DFT results

Calculations on CaRbBr₂I (No. 51) (+2.4% uniaxial strain parallel to [001]) with GGA-PBE yield a longest Rb–neighbour distance in the first coordination sphere of 4.301 Å and an avg. transverse strain εT of -0.706 %.
Calculations on KNbO3 (P4mm) (+2.4% uniaxial strain along [100], other dimensions held) with r2SCAN+D3(BJ) yield a lowest ω_opt(Γ) (< 0 if imaginary) of -255.3 1/cm, an ε∞ (isotropic average) of 5.193 and a n∞ (orientational average) of 2.279. In experiments on unstrained KNbO3 (Amm2), the electronic permittivity is 4.5 (single crystal, at 1060 nm, square of refractive index at 1.06 um) and the refractive index is 2.23.
Calculations on Ti2TaNbN4 (P2/m) (+1.2% shear strain between [001] and [010]) with LDA yield a computed electronic band gap of 0.00 eV.
Calculations on TiZrO4 (Cmmm) with HSE06 yield a computed electronic band gap of 3.59 eV. Measurements on TiZrO4 (alloy, Pbcn) find a band gap of 3.65 eV (diffuse reflectance at room temperature).
Calculations on lead cadmium tin sulfide (Pb₃CdSnS₅) (No. 107) with GGA-PBEsol yield an atomic volume of 24.3 Å^3/atom.
Calculations on cuprite (Cu₂O) with GGA-PBEsol yield a single-crystal elastic constant C44 of 4.70 GPa. As measured, it has a C44 of 12.14 GPa (293 K, ultrasonic pulse echo).
Calculations on sodium silver bismuth antimonide (Na₂AgBiSb₂) (No. 115) with RPBE yield a ΔHf of -0.18 eV per atom.
Calculations on 1:2 ordered perovskite Nb₂MgBa₃O₉ (under 10 GPa) with optB86b-vdW yield an atomic volume of 12.8 Å^3/atom. In experiments on Nb2MgBa3O9 (P-3m1) at ambient pressure, the volume is 13.65 Å³/atom (diffraction).
With GGA-PBEsol, we obtain for Mn₂SeTe (No. 10) (-1.5% uniaxial strain parallel to [001]) a largest atomic spin magnetic moment of 4.229 μB.
Calculations on Sc₂GeHfO₇ (No. 8) ((001) plane strained biaxially by +2%) with revTPSS yield an energy relative to the unstrained structure of 6.128 meV per atom and a mean in-plane stress (negative in compression) of 3.887 GPa.
With rVV10, we obtain for bulk Janus 3R-MoSSe ((0001) plane strained biaxially by -3%) a computed smallest direct gap of 1.775 eV.
Calculations on lanthanum aluminum oxide (LaAlO₃) (No. 74) with PBE0@PBE yield a computed smallest direct gap of 6.356 eV. Experiment gives LaAlO3 (rhombohedral perovskite, R-3c) a band gap of 5.5 eV (single crystal, 300 K, VUV optical absorption).